DFT results

Calculations on TlCu2F5 in C2/c with a study of an altermagnet's splitting in HSE06 (with r2SCAN's k-mesh correction) yield a HSE06-calculated average altermagnetic (AM) splitting of opposite-spin bands of 0.053 eV. Calculations on CrNi6Sb in Fm-3m with PBE yield a formation energy per atom of -0.04 eV atom⁻¹. With HSE06, we obtain for AgInPo2 in I-42d a formation energy per atom of -0.25 eV atom⁻¹. With optB86b-vdW, we obtain for LuOI in P4/nmm a calculated band gap E_g of 3.22 eV. Calculations on MgPb5 in P63/mmc with r2SCAN yield a formation energy per atom of 0.06 eV atom⁻¹. With r2SCAN+rVV10, we obtain for AgBiFe2O5 in P4/mmm a highest magnetic moment on any atom of 3.56 μB, a magnetization of 0.00 T and a min(E_non-FM) − E_FM of -400.8 meV per magnetic atom. With r2SCAN, we obtain for LiRuRhSb in P4/nmm (no spin) a crystal density of 9.61 g/cm^3, a cohesive energy (E_coh) of 4.38 eV atom⁻¹ and a total DOS at the Fermi energy of 0.39 per eV per atom. Calculations on LiCoVSiO6 in C2 (gap: HSE06, wavelength: 589, thickness: 500) with r2SCAN+U with independent particles and HSE06's gap yield a polarization-dependent absorption edge shift of 0.03 eV, an α(589 nm) of 0.00 per μm, a high-frequency dielectric constant ε_∞ in the independent-particle approximation of 3.91 and an Abbe number (ν_d) of 16.3. Experimentally, AgBr (Fm-3m) has a volume of 24.07 Å³/atom (diffraction). Calculations on rock-salt AgBr in Fm-3m with r2SCAN yield an average volume per atom of 24.2 Å³ per atom. With optB86b-vdW, we obtain for Tl3SbSe3 in R3m a formation energy per atom of -0.34 eV atom⁻¹. With r2SCAN+rVV10, we obtain for Ti4Ni2Tl in I4/mmm a crystal density of 7.79 g/cm^3, an energy above the convex hull of competing phases of 74 meV per atom, a cohesive energy (E_coh) of 4.73 eV atom⁻¹ and a total DOS at the Fermi energy of 0.64 per eV per atom. With HSE06, we obtain for KPdRhF6 in P4mm a highest magnetic moment on any atom of 1.35 μB, a magnetization of 0.01 T and a min(E_non-FM) − E_FM of -33 meV per magnetic atom. With r2SCAN, we obtain for Ca2Ni5Zn5 in Cmmm a compression modulus of 106 GPa. With r2SCAN+U+rVV10, we obtain for CaMn2(OH)8 in I41/a a highest magnetic moment on any atom of 3.35 μB, a magnetization of 0.00 T and a min(E_non-FM) − E_FM of -9 meV per magnetic atom. With r2SCAN+rVV10, we obtain for P2Te3 in Cm a calculated monolayer E_g,dir − E_g of 0.16 eV, an IP of the freestanding monolayer of 5.48 eV, a vacuum-level shift from one side of a freestanding layer to the other of 0.09 eV, a calculated band gap shift of the free-standing single layer relative to the bulk of 1.77 eV and an isolated-layer net areal moment density m/A of 0 μB per nm². With r2SCAN, we obtain for VFeCoGe in F-43m an average volume per atom of 11.7 Å³ per atom.